Simulation summary

Measurements on CuO3Ta (R-3c) find a band gap of 2.23 eV (powder, diffuse reflectance). Calculations on CuO3Ta in C2/m with PBEsol0+SOC yield a computed width of the largest electronic gap close to EF of 3.638 eV and a computed energy gap between occupied and unoccupied states of 3.638 eV.
With BLYP, we obtain for a neutral In monovacancy (site 3 of 4) in AlIn4N6Sc in C2 (cell size N_atoms = 36) a net magnetic moment of the simulation cell (spin only) of 3.001 μ_B and a maximum spin magnetic moment on a single atom of 0.506 μ_B.
With hybrid DFT (HSE06), we obtain for MgGaAlSe3Te in P1 a compression modulus of 36 GPa.
With DFT (LDA), we obtain for a (100) slab of IrNbSr in P4/nmm (thickness t = 6.8 Å) (remark: doubtful: it includes the strain energy of another functional's geometry) a surface energy of 1.7 J/m^2.
Calculations on substitutional Lu on the U site in Ni4UZn in F-43m (1 in every 4 substituted) with hybrid DFT (HSE06) yield an electronic density of states near the Fermi level (within about 0.4 eV) of 0.609 states/eV per atom.
With HISS, we obtain for the (001) surface of CoCr2Se4 in C2/m (10.9 Å film) (remark: doubtful: this k-mesh is coarse for a metal) an E_vac − EF of 5.4 eV.
With HSE03, we obtain for a (10-10) slab of As2In2Mg (~10 Å thick, indexed on the ordered crystal's axes) (remark: doubtful) an electronic density of states near the Fermi level (within about 0.2 eV) of 0.530 states/eV per atom.
Calculations on BaSnO3 in R-3 with DFT (r2SCAN) yield a ΔHf of -2.4 eV/atom.
With DFT (r2SCAN), we obtain for a (010) slab of Ba2Cu2HfS5 in C2/m (thickness t = 5.8 Å) a surface energy of 0.8 J/m^2.
Calculations on substitutional As on the Si site in CGeSi in I-4m2 (1 in every 10 substituted) with SCAN+rVV10 (remark: doubtful: it includes the strain energy of another functional's geometry) yield a substitution energy E_sub of 1.4 eV.
With DFT-PBEsol, we obtain for Zn substituting for V in Ni3V2O8 in Cmce (1 in 4) a net magnetic moment of the simulation cell (spin only) of 9 μ_B and a maximum spin magnetic moment on a single atom of 1.385 μ_B.
With hybrid DFT (HSE06), we obtain for a (101) slab of iron diindium tetraselenide (FeIn2Se4) in I-42m (thickness t = 15.4 Å) a maximum spin magnetic moment on a single atom of 3.560 μ_B.
With PET-MAD-S 1.6 (machine-learned potential), we obtain for a (10-10) slab of Pd2ScSn in P63/mmc (thickness t = 3.9 Å) a surface energy of 1.7 J/m^2.
Calculations on a neutral Si monovacancy (site 2 of 2) in NpSi3 in P4/mmm (cell size N_atoms = 32) with MS1 yield an electronic density of states near the Fermi level (within about 0.4 eV) of 1.210 states/eV per atom, a spin polarisation of the electronic states near the Fermi level of 1.06 % and a maximum spin magnetic moment on a single atom of 2.704 μ_B.
Calculations on a (001) slab of IrO4Sr in C2/c (thickness t = 7.6 Å) with MGGAC yield an E_vac − EF of 5.5 eV.
Calculations on a neutral H interstitial in Br6Li2Pd in P-31m (relative to the pure elements, supercell of 27 atoms) with DFT (r2SCAN) (remark: doubtful: it includes the strain energy of another functional's geometry) yield a formation enthalpy of 0.3 eV.
With DFT (r2SCAN), we obtain for substitutional Se on the O site (site 2 of 2) in a sheet of Cl2Co2O3Te (1 in every 12 substituted) (remark: doubtful) an ionisation energy of 6.5 eV.
Calculations on FeNb2TaZr2 in C2/m with DFT (r2SCAN) yield a mean separation ⟨d⟩ between niobium and its 12 closest neighbors of 2.939 Å and a mean separation ⟨d⟩ between tantalum and its 12 closest neighbors of 2.939 Å.
Calculations on substitutional Zr on the W site in D019 Ir3W (1 in every 6 substituted) with PET-OMat-S (machine-learned potential) yield a substitution energy E_sub of -1.7 eV.
Calculations on a (110) slab of FePtSc2 (roughly 11 Å in thickness, outermost Fe sites occupied by Cu) with DFT (r2SCAN) yield a computed VBM–CBM gap of 0.0 eV.
With DFT (r2SCAN), we obtain for AgMo4Nb2Ti in C2/m a V/N of 16 Å³ per atom.
With DFT (r2SCAN), we obtain for Co6Ga4GeSn3 in C2 a mean separation ⟨d⟩ between germanium and its 12 closest neighbors of 2.707 Å and a mean separation ⟨d⟩ between tin and its 12 closest neighbors of 2.770 Å.
With BEEF-vdW, we obtain for Pt substituting for Ir (site 1 of 3) in MgSc6Ir5 in C2/m (1 in 10) an electronic density of states near the Fermi level (within about 0.4 eV) of 0.416 states/eV per atom.
Calculations on ordered Hf0.75Zr0.25Ru in Pmmm with r²SCAN+D3(BJ) yield an electronic density of states near the Fermi level (within about 0.4 eV) of 0.247 states/eV per atom.